First-principles data

PBE0-1/3 run on rosiaite-type manganese antimonate finished: computed width of the largest electronic gap close to EF = 4.125 eV, computed energy of the lowest unoccupied state relative to the highest occupied state = 4.125 eV, highest spin magnetic moment among all atomic sites = 4.556 Bohr magnetons; vs measured: MnSb2O6 (P321): band gap = 1.78 eV (nanostructure, photoacoustic spectroscopy), ordered moment = 4.12 μB (for Mn, 6 K, neutron powder diffraction)